Simulation summary

Within r2SCAN meta-GGA, γ′-Ni3Al (Pm-3m) is found to have an electronic density of states near the Fermi level (within about 0.4 eV) of 0.629 states/eV per atom, a degree of spin polarisation around E_F of -50.50 % and a largest local magnetic moment (spin contribution) of 0.329 Bohr magnetons. In the lab, it shows an ordered moment of 0.075 μB (cubic Cu3Au type (L1_2), for Ni, magnetisation).
Within GGA-PBEsol, Sc₅Pd₂Au (I4/mcm, no. 140) is found to have an electronic density of states near the Fermi level (within about 0.4 eV) of 1.154 states/eV per atom.
A Hf dopant on an Al site in AlB₂ (aluminum diboride) (P6/mmm, no. 191) (on 1 of 18 sublattice sites) was studied in HSE06 hybrid DFT, where its electronic density of states near the Fermi level (within about 0.4 eV) equals 0.092 states/eV per atom.
Within GGA-PBEsol, Ti₆CoS₂ (P31m, no. 157) is found to have an electronic density of states near the Fermi level (within about 0.4 eV) of 0.755 states/eV per atom.